DFT results

Q: What does HSE06 give for As at the N position (As_N) (site 3 of 7) in In2 N7 Sc3 Y2 (#160) (1 of 21 replaced)?
A: The calculated largest eigenvalue gap in the neighborhood of the Fermi level is 1.127 eV and the calculated energy gap between occupied and unoccupied states is 1.127 eV.

As measured, undoped Hf1 S3 (P21/m) has a band gap of 1.95 eV.
Q: What does HSE06+D3(BJ) give for In at the S position (In_S) (site 3 of 3) in Hf1 S3 (#11) (1 of 24 replaced) (remark: doubtful: a missing or small moment may come from starting with too little spin, or none)?
A: The calculated largest eigenvalue gap in the neighborhood of the Fermi level is 0.455 eV, the calculated energy gap between occupied and unoccupied states is 0.000 eV, the total spin moment m_s of the cell is 0.000 μB and the maximum local spin moment is 0.000 μB.

In the lab, GeSb4Te7 (amorphous) shows an optical gap of 0.5 eV (film, optical transmission).
Task: estimate the HSE06 result for Y at the Sb position (Y_Sb) (site 1 of 2) in trigonal GeSb4Te7 (1 of 12 replaced).
Answer: calculated largest eigenvalue gap in the neighborhood of the Fermi level 0.743 eV and calculated energy gap between occupied and unoccupied states 0.743 eV

Q: What does r2SCAN give for Mo1 S1 Te3 W1 (#8)?
A: The calculated largest eigenvalue gap in the neighborhood of the Fermi level is 0.405 eV and the calculated energy gap between occupied and unoccupied states is 0.405 eV.

Task: estimate the HSE06 result for N at the O position (N_O) (site 7 of 8) in Cu1 La1 O8 W2 (#2) (1 of 16 replaced).
Answer: calculated largest eigenvalue gap in the neighborhood of the Fermi level 1.561 eV, calculated energy gap between occupied and unoccupied states 1.076 eV, total spin moment m_s of the cell 1 μB and maximum local spin moment 0.726 μB

Q: What does HSE06 give for Zr at the Nb position (Zr_Nb) in F4 Nb1 O1 Tl1 (#5) (1 of 4 replaced) (remark: doubtful: the moment doesn't fit the electron count, so bands are partly filled on this k-mesh)?
A: The calculated largest eigenvalue gap in the neighborhood of the Fermi level is 3.529 eV, the calculated energy gap between occupied and unoccupied states is 0.000 eV, the total spin moment m_s of the cell is 0.746 μB and the maximum local spin moment is 0.005 μB.

Task: estimate the DD-r²SCANH result for Mo at the Mg position (Mo_Mg) in As2 Ge1 Mg1 (#122) (1 of 8 replaced) (remark: doubtful).
Answer: calculated largest eigenvalue gap in the neighborhood of the Fermi level 0.826 eV

Q: What does HSE06 give for Se1 Te1 W1 (#59)?
A: The calculated largest eigenvalue gap in the neighborhood of the Fermi level is 1.292 eV and the calculated energy gap between occupied and unoccupied states is 1.292 eV.

Task: estimate the rev-vdW-DF2 result for Zr at the Ba position (Zr_Ba) in rhombohedral BaBiO3 (1 of 8 replaced).
Answer: calculated largest eigenvalue gap in the neighborhood of the Fermi level 0.652 eV and calculated energy gap between occupied and unoccupied states 0.000 eV

Task: estimate the HSE06 result for the neutral Mg vacancy (V_Mg) in Hg1 Mg1 Se2 (#11) (32 atoms/cell).
Answer: calculated largest eigenvalue gap in the neighborhood of the Fermi level 1.073 eV and calculated energy gap between occupied and unoccupied states 0.000 eV

Q: What does PBEsol give for the neutral Zn vacancy (V_Zn) (site 3 of 4) in Cd3 O7 Zn4 (#8) (28 atoms/cell) (remark: doubtful: the moment doesn't fit the electron count, so bands are partly filled on this k-mesh)?
A: The calculated largest eigenvalue gap in the neighborhood of the Fermi level is 0.226 eV and the calculated energy gap between occupied and unoccupied states is 0.000 eV.

Q: What does HSE06 give for Cd2 Hf1 O6 Sn1 (#146)?
A: The calculated largest eigenvalue gap in the neighborhood of the Fermi level is 3.612 eV and the calculated energy gap between occupied and unoccupied states is 3.612 eV.

Task: estimate the HSE06 result for Ga2STe2 (Imm2).
Answer: calculated largest eigenvalue gap in the neighborhood of the Fermi level 2.353 eV and calculated energy gap between occupied and unoccupied states 2.353 eV

Task: estimate the rev-vdW-DF2 result for Cd3 Pb1 S1 Se3 (#25).
Answer: calculated largest eigenvalue gap in the neighborhood of the Fermi level 0.830 eV and calculated energy gap between occupied and unoccupied states 0.830 eV

Task: estimate the revPBE0 result for P at the As position (P_As) (site 2 of 2) in As3 In4 Sb1 (#121) (1 of 12 replaced) (remark: doubtful: the k-mesh, or the interpolation on it, may be too coarse).
Answer: calculated largest eigenvalue gap in the neighborhood of the Fermi level 0.606 eV and calculated energy gap between occupied and unoccupied states 0.606 eV

Task: estimate the HSE06 result for the neutral P vacancy (V_P) (site 5 of 5) in As1 Ga2 In4 P5 (#8) (36 atoms/cell).
Answer: calculated largest eigenvalue gap in the neighborhood of the Fermi level 0.567 eV and calculated energy gap between occupied and unoccupied states 0.000 eV